First-principles data

At the r2SCAN meta-GGA level, VGeSb in P4/nmm shows an energy of formation of -0.16 eV/atom.
According to r2SCAN meta-GGA, MgMnPF in P4/nmm has a calculated band gap of 0.00 eV.
According to HSE06 hybrid DFT, BaPtTe in P213 has a calculated band gap of 0.86 eV.
At the r²SCAN+rVV10 level, Li3PaSe4 in I-43m shows a volume of 21.8 Å³/atom.
According to r2SCAN meta-GGA, MnIrPt in I4mm has a net moment of 0.00 μB/atom.
According to r2SCAN meta-GGA, TiMoNi2B2 in Pmn21 has a density of 7.67 g/cm³, an energy above competing phases of 47 meV/atom, a cohesive energy of 5.93 eV/atom and a states at Fermi level of 0.26 per eV per atom.
At the r²SCAN+rVV10 level, LiMgN in Pnma shows a volume of 10.3 Å³/atom.
At the r²SCANh level, Cu3AsSe3 in R-3 shows an energy of formation of -0.10 eV/atom. When Cu3AsSe3 (phase not stated) is measured, the formation enthalpy is -151.5 kJ/mol (298 K, EMF).
At the r2SCAN meta-GGA level, NaInBi2 in P4/mmm shows a net moment of 0.00 μB/atom.
According to r²SCAN+rVV10, ZrTeI in R-3m has an energy of formation of -1.02 eV/atom.
According to r2SCAN meta-GGA, BaPbCu2O4 in I4mm has a volume of 15.1 Å³/atom.
According to r2SCAN meta-GGA, LiAgF4 in I4/mcm has a density of 4.51 g/cm³, an energy above competing phases of 32 meV/atom and a cohesive energy of 3.18 eV/atom.
According to r2SCAN meta-GGA, KUTaO6 in F-43m has an energy of formation of -3.03 eV/atom.
At the r2SCAN meta-GGA level, Cs2Bi2Ga2O7 in P-3m1 shows a net moment of 0.00 μB/atom.
According to r2SCAN meta-GGA, Y2ZnS4 in Fd-3m has a shear modulus of 32 GPa and a Young's modulus of 84 GPa.
According to DFT (PBE), SmN in Fm-3m (remark: 4f moments left out) has a net moment of 0.00 μB/atom. Measurements on it find a net moment of 0.0175 μB/atom (roughly, with spin and orbital parts nearly cancelling).
At the r²SCAN+rVV10 level, Cs2TaBr6 in Fm-3m shows a calculated least direct gap of 0.48 eV.
According to r2SCAN meta-GGA, TlSbS2 in P-1 has an energy of formation of -0.41 eV/atom.
At the r²SCAN+rVV10 level, InSeI in R3m shows an exfoliation energy of 15.0 meV/Å².
According to r²SCAN+rVV10, FeGa2Ge in P42/mnm has a volume of 15.6 Å³/atom.
At the DFT (PBE) level, MgMoO4 in F-43m shows an energy of formation of -2.32 eV/atom. In the lab, MgMoO4 (C2/m) shows a formation enthalpy of -1400.8 kJ/mol (298 K).
At the r2SCAN meta-GGA level, DyMnO3 in Pnma shows a density of 7.85 g/cm³ and an energy above competing phases of -33 meV/atom.
According to HSE06 hybrid DFT, Na2CuN in Pbcm has an energy of formation of 0.10 eV/atom.
At the r2SCAN meta-GGA level, ThSb2 in P4/nmm shows a bulk modulus of 77 GPa.